Computed values

With DFT (PBEsol), we obtain for W3NbSi8 (C2/m) a density of 8.810 g/cm³, a mean distance to the nearest neighbour of 2.620 Å, a lattice constant a of 9.103 Å, a lattice constant b of 9.101 Å, a lattice constant c of 4.562 Å and a β of the conventional cell of 119.9 °.
With GLLB-SC, we obtain for Cd4Zn2Se3Te3 (Cm) a hole mass (harmonic mean over directions) of 0.229 m_e.
With DFT (PBEsol), we obtain for Ti2TaRu3 (P4/mmm) a volume of 14.6 Å³ per atom.
Calculations on a sheet of AlCl3 with PW91 (remark: without LO-TO splitting) yield a highest zone-center phonon frequency of 479 cm⁻¹.
With hybrid DFT (HSE06), we obtain for In3GaSe3S (P3m1) (+6.75% shear deformation between [1-100] and [0001]) a theoretical band gap of 1.30 eV.
Calculations on MgMnPtO4 (Imma) with DFT (r2SCAN) yield a net magnetic moment of 0.00 μB per atom.
Calculations on rutile germanium dioxide (P42/mnm) (initial symmetry Pnnm) with rigid-ion Morse (force field) yield an energy relative to the Pbcn structure of -42.78 meV/atom.
Calculations on CuPt-type InAlP2 with HSE06@PBE yield a theoretical smallest direct gap of 2.156 eV. Measurements on In0.5Al0.5P (zincblende random alloy, F-43m) find a smallest direct gap of 2.6 eV (film, low-temperature optical absorption).
With PET-OMat-S (machine-learned potential), we obtain for Au2CuSn (P3m1) (remark: without LO-TO splitting) a highest zone-center phonon frequency of 193 cm⁻¹.
Calculations on YZn (Pm-3m) (lattice fixed to that of LaZn) with DFT (LDA) yield a theoretical band gap of 0.00 eV. In experiments on unstrained YZn (Pm-3m), the band gap is 0 eV (a metal, no gap).
Calculations on InSn (Pm-3m) with DFT (r2SCAN) (remark: doubtful) yield an energy relative to the Cmme structure of 28.80 meV/atom.
Calculations on ScAlN2 (R-3m) with DFT (PBE) yield a static dielectric constant of 33.7.
With PBE0@PBE, we obtain for ZrSnSe4 (I-4) a theoretical band gap of 2.35 eV.
Calculations on HfZr3CN3 (R3m) (+1.5% uniaxial strain along [1-100]) with DFT (r2SCAN) yield a mean transverse strain of -0.368 %.
Calculations on GaAlAsSb (R3m) with DFT (PBE) yield a formation energy of -0.24 eV per atom.
With DFT (PBE), we obtain for MnHgTe2 (R3m) (remark: not the ground state) a net magnetic moment of 1.24 μB per atom.
Calculations on Y2ScGaN4 (R-3m) with DFT (r2SCAN) yield a mean electronic relative permittivity of 8.686.
Calculations on Co15Al4 (P4/mmm) with MEAM (force field) yield an elastic constant C44 of 113.9 GPa and a Poisson's ratio (Hill average) of 0.284.
With PET-OMAD-S (machine-learned potential), we obtain for Hf2W3N5 (R-3m) an elastic constant C11 of 372.3 GPa, an elastic constant C12 of 298.5 GPa, an elastic constant C13 of 254.3 GPa, an elastic constant C33 of 405.4 GPa and an elastic constant C44 of 174.2 GPa.
Calculations on TaSi3C4 (P3m1) with GFN1-xTB (tight binding) yield an elastic constant C33 of 369.1 GPa and an elastic constant C44 of 50.78 GPa.
Calculations on RuNi2Ga (Fm-3m) with DFT (PBEsol) yield a formation energy of -0.01 eV per atom.
With DFT (PBEsol), we obtain for GaAlPAs (Pmm2) ([010] axis strained uniaxially by -2.4%) a hole mass (harmonic mean over directions) of 0.212 m_e, an energy relative to the unstrained cell of 4.915 meV/atom and a uniaxial stress, positive in tension of -3.023 GPa.
Calculations on InB2P3 (Fmm2) with rev-vdW-DF2 yield a formation energy of 0.20 eV per atom.
Calculations on a 2D sheet of bismuth telluride (Bi2Te3) (under an in-plane biaxial strain of +2%) with HSE06@PBE yield a theoretical smallest direct gap of 1.654 eV.
With r²SCAN0, we obtain for HZO (HfZrO4) (P-4m2) ([100] axis strained uniaxially by +2%) a theoretical band gap of 6.95 eV.
With DFT (LDA), we obtain for HfPtTe4 (P2/m) a formation energy of -0.44 eV per atom.
Calculations on HfZrGeTiO8 (I-4) with DFT (PBEsol) yield a bulk modulus of 220 GPa.
Calculations on Fe2Pt3Ni3 (Cmmm) with WC yield a net magnetic moment of 1.20 μB per atom.
With DFT (LDA), we obtain for SnReS2Se2 (P3m1) a net magnetic moment of 0.13 μB per atom.
With DFT (PBEsol), we obtain for Pd5PbSn (R3m) a density of states within about 0.2 eV of the Fermi level of 0.556 states/eV per atom.
With MS2, we obtain for NbTiN2 (P-6m2) a formation energy of -1.39 eV per atom.
With DFT (PBEsol), we obtain for Ge2SeTe (Cm) ((010) plane strained biaxially by +2%) (remark: doubtful: the gap is so narrow that the bands may be inverted) a hole mass (harmonic mean over directions) of 0.096 m_e.